Within Meep, on r2SCAN, hexagonal Sc4GeN3 [P63/mmc, No. 194] is found to have a wire-grid extinction ratio at 193 nm of 28.0 dB and a wire-grid transmittance at 193 nm of 28 %. LiCuGe [P-6m2] was studied in PBEsol, where its resistivity at 300 K of a square wire 8 nm wide equals 19.0 μΩ cm. Within r2SCAN+U, MnAl2O4 spinel [Fd-3m] (remark: without scattering by spins) is found to have a lattice thermal conductivity along a at 300 K by the Boltzmann equation in r2SCAN+U of 18.74 W/(m K), a lattice thermal conductivity along b at 300 K by the Boltzmann equation in r2SCAN+U of 18.74 W/(m K), a lattice thermal conductivity along c at 300 K by the Boltzmann equation in r2SCAN+U of 18.74 W/(m K), a lattice thermal conductivity in its best direction at 300 K by the Boltzmann equation in r2SCAN+U of 18.74 W/(m K) and a mean lattice thermal conductivity with one isotope of each element at 300 K by the Boltzmann equation in r2SCAN+U of 18.77 W/(m K). Within DD-RSH-CAM with spin-orbit coupling, cubic ordered Cd0.75Zn0.25S [P-43m, No. 215] is found to have a calculated band gap of 2.90 eV. a (011)-oriented orthorhombic SrCu2GeSe4 surface [Ama2, No. 40] was studied in r2SCAN (remark: may be polar), where its surface energy equals 0.47 J/m2. Within r2SCAN+rVV10, a (011)-oriented orthorhombic CuGaTeS surface [I212121, No. 24] is found to have a surface energy of 0.54 J/m2. Within HSE06, trigonal Ge2As2Se5 [P-3m1, No. 164] is found to have a least vertical distance from the electrons' band to the next, near its edge, in HSE06, up to 5 eV of 0.28 eV and a mean electron mass within the layers in HSE06 of 0.191 mₑ. orthorhombic LaNiHg [Cmcm, No. 63] was studied in r2SCAN, where its density equals 9.71 g/cm³, its energy above competing phases equals 20 meV/atom, its cohesive energy equals 3.44 eV/atom and its states at Fermi level equals 0.68 per eV per atom. TiP-type HfAs [P63/mmc] was studied in r2SCAN, where its net magnetic moment equals 0.00 μB/atom. In experiments on MgGeO3 (R-3), the bulk modulus is 195 GPa (ilmenite). Within r2SCAN+U, ilmenite-type MgGeO3 [R-3] is found to have a bulk modulus of 188 GPa. Within r2SCAN+rVV10, monoclinic ordered Mg0.75Zn0.25O [Cm, No. 8] is found to have a density of 3.58 g/cm³, an energy above competing phases of 98 meV/atom and a cohesive energy of 4.90 eV/atom. Within r2SCAN, tetragonal Rb4BaF5 [I4/m, No. 87] is found to have a net magnetic moment of 0.00 μB/atom. Within a fit to the RPA's screening (on r2SCAN's bands), AlGeSe [R-3m] is found to have an inverse range of the screening of 1.17 Å⁻¹. trigonal ZnAlON [P3m1, No. 156] was studied in r2SCAN, where its density equals 4.63 g/cm³, its energy above competing phases equals 6 meV/atom and its cohesive energy equals 4.86 eV/atom. ScTiN2 [C2/m] was studied in r2SCAN, where its density equals 4.86 g/cm³, its energy above competing phases equals 14 meV/atom, its cohesive energy equals 6.62 eV/atom and its states at Fermi level equals 0.27 per eV per atom. Within r2SCAN, a (110)-oriented orthorhombic Y3Pt surface [Pnma, No. 62] is found to have a work function of 3.34 eV.